At the MACE-MPA-0 (machine-learned potential) level, antifluorite Na2S (Fm-3m) shows a volume of 23.7 Å³ per atom. In the lab, Na2S (Fm-3m) shows a volume of 23.39 Å³/atom (diffraction). At the EAM (force field) level, FeNi2Pt (P-6m2) shows a shear modulus (Hill average) of 50.21 GPa, a Young's modulus (Hill average) of 136.5 GPa, an elastic constant C11 of 233.3 GPa, an elastic constant C12 of 161.4 GPa, an elastic constant C13 of 102.1 GPa and an elastic constant C33 of 260.8 GPa.